compound & space group & case & method & remark & maximum site-projected spin moment [μB] & experiment \\
\hline
MnSO4 & #63 & - & LAK & - & 4.604 & ordered moment = 4.8 μB (for Mn, 4.2 K, neutron powder diffraction) \\
Sn2Cu2CeLa & #187 & superlattice, 2/2 stacking & GGA-PBEsol & - & 0.596 & - \\
rhombohedral FeBiO3 & #161 & - & r²SCAN & not the ground state & 4.164 & ordered moment = 3.8 μB (for Fe, approximate) \\
Fe2Ni2Co & P4/n & 2 + 2 superlattice & GGA-PBEsol & - & 2.586 & - \\
PtFe2B3 & #63 & - & LDA & not the ground state & 0.575 & - \\
ZnMnS2 & P3m1 & - & HSE & - & 4.499 & - \\
Sn2Co4VTi & #123 & superlattice, 1/1 stacking & LDA & - & 0.847 & - \\
CeLaBr6 & #174 & - & rSCAN & - & 0.990 & - \\